[vdW-DF-C09] Sn2Co [I4/mcm], (101) surface plane, t_film = 6.1 Å: E_vac − E_F = 4.20 eV
[HSE06] Y5Ge3O [P6_3/mcm], S-on-O substitution, 1 out of 4: electronic density of states near the Fermi level (within about 0.4 eV) = 0.349 states/eV per atom
[TM] CoFe5 [P-1]: electronic density of states near the Fermi level (within about 0.4 eV) = 0.710 states/eV per atom, spin polarization near the Fermi level = -0.01 %, highest spin moment of any atom = 2.573 μ_B
[LDA+U] NiTa2O6 [P42/mnm]: highest spin moment of any atom = 1.700 μ_B [expt.: ordered moment = 1.6 μB (for Ni, 1.5 K, neutron powder diffraction)]
[r2SCAN+rVV10] YGe [I4_1/amd], (001) surface plane, t_film = 21.3 Å (remark: doubtful: it includes the strain energy of another functional's geometry): E_surf = 1.13 J m⁻²
[PBEsol] Cu4FeS4 [I-42m], Sn-on-Fe substitution, 1 out of 4: substitution energy E_sub = 1.87 eV
[BEEF-vdW] Ag4AuBa5 [P4/mmm], neutral Ba on the Au site, cell size N_atoms = 40: electronic density of states near the Fermi level (within about 0.4 eV) = 0.844 states/eV per atom
[r2SCANh] MoMgCa2O6 [Fm-3m]: mean atomic volume = 11.6 Å³/atom
[PBEsol] MgY4Ga3 [P4/mmm], neutral Y-on-Ga antisite (site 1 of 3), 32-atom cell: electronic density of states near the Fermi level (within about 0.4 eV) = 0.828 states/eV per atom
[optB88-vdW] InLiS2 [Pna2_1], (100) surface plane, t_film = 13.8 Å: VBM depth below vacuum = 6.12 eV
[PBEsol] Zn8Cu [I4/mmm], Ga-on-Zn substitution (next to 2 Cu and 10 Zn), 1 out of 24: electronic density of states near the Fermi level (within about 0.4 eV) = 0.317 states/eV per atom
[PET-OMat-S (machine-learned potential)] Hf4K3CsTe8 [R3m]: bulk elastic modulus = 32 GPa
[r²SCAN] Mg2SiO4 [P-3m1], Au-on-Si substitution, 1 out of 6: calculated widest gap in the density of states around E_F = 2.047 eV, calculated HOMO-LUMO gap = 1.380 eV [expt.: undoped Mg2SiO4 (forsterite, olivine, Pnma): band gap = 8.8 eV (approximate)]
[LDA] corundum-type In2O3 [R-3c] (remark: doubtful: it includes the strain energy of another functional's geometry): E_form = -1.87 eV/atom [expt.: formation enthalpy = -925.92 kJ/mol (α, 298 K)]
[r²SCAN] CuAgY [I4mm]: E_form = -0.22 eV/atom
[r2SCAN+D3(BJ)] Nb2WSe4S2 [Cm]: density = 6.604 g/cc, avg. NN distance r_NN = 2.483 Å, lattice parameter a = 15.99 Å, lattice parameter b = 3.400 Å, unit cell dimension c = 7.386 Å, conventional unit cell angle β = 110.1 deg
[HSE06] La4As2SbBi [P2/m], neutral H interstitial, cell size N_atoms = 32 (remark: doubtful: the average over energy may be far from the value at the Fermi level itself, and can even change the other way): electronic density of states near the Fermi level (within about 0.4 eV) = 0.254 states/eV per atom
[r²SCAN] SnTi4PN2 [P-6m2], (11-20) surface plane, t_film = 7.8 Å: electronic density of states near the Fermi level (within about 0.2 eV) = 0.524 states/eV per atom
[MS-B86bl] Cd3Mg2S2Se3 [Cm]: calculated minimum vertical band gap = 1.630 eV
[r²SCAN] Cu2ZnGeS3Te [Cm], Mg substituting for Cu, 1 in 8: lattice parameter a = 7.824 Å, lattice parameter b = 7.774 Å, unit cell dimension c = 6.749 Å, average distance from the dopant site to its 4 nearest neighbors = 2.515 Å, ΔV/V (per-atom volumes) = 2.714 %
[PET-MAD-S 1.6 (machine-learned potential)] In2Pd7Ba3 [C2/m]: bulk elastic modulus = 75 GPa
[PBEsol] AlIn2As3 [Imm2]: E_form = -0.27 eV/atom
[LDA] PbGe2Br6 [C2/m], sheet, layer count 3: VBM depth below vacuum = 6.71 eV
[HSE06] Zn2SnO4 [Cmmm], (110) surface, 9.6 Å film: calculated band gap E_g = 3.19 eV
[r2SCAN+rVV10] AlInPAs [Pmn2_1], (100) surface plane, t_film = 10.2 Å: CBM depth below vacuum = 4.21 eV
[PBEsol] FeTlF6 [R-3], neutral F interstitial, relative to the pure elements, supercell of 32 atoms: ΔE_f = -0.17 eV
[HSE06] Rh2LaB2N [I4/mmm], (100) surface plane, t_film = 3.9 Å: calculated minimum vertical band gap = 0.430 eV
[HSE06] Zn2NI [Pnma]: calculated minimum vertical band gap = 2.906 eV
[HSE06] ZrTi2CrN4 [I4/mmm], neutral vacant Zr site, cell size N_atoms = 32: highest spin moment of any atom = 2.982 μ_B
[MS0] PtRh2Ir [R-3m], (11-20) surface plane, t_film = 8.1 Å (remark: doubtful: it includes the strain energy of another functional's geometry): E_surf = 2.80 J m⁻²
[HSE06] L12 Pd3Sn [Pm-3m], (311) surface, 3.6 Å film (remark: doubtful: it includes the strain energy of another functional's geometry): E_surf = 1.44 J m⁻²
[PBEsol] Pd8Si2S [P-1] (remark: doubtful: it relaxed to a cell whose proportions differ from the given one's by over 8%): electronic density of states near the Fermi level (within about 0.4 eV) = 0.396 states/eV per atom